{"compound": "2H-InCuO₂", "space_group": "P6₃/mmc", "system": "+3.6% biaxial strain in (0001), no Poisson relaxation", "lab value": "unstrained InCuO2 (3-layer polytype, R-3m): highest zone-centre phonon 678 cm⁻¹ (powder, Raman)", "method": "PET-OMAD-S+D3(BJ) (machine-learned potential)", "remark": "without LO-TO splitting", "highest zone-center phonon frequency [cm-1]": 668}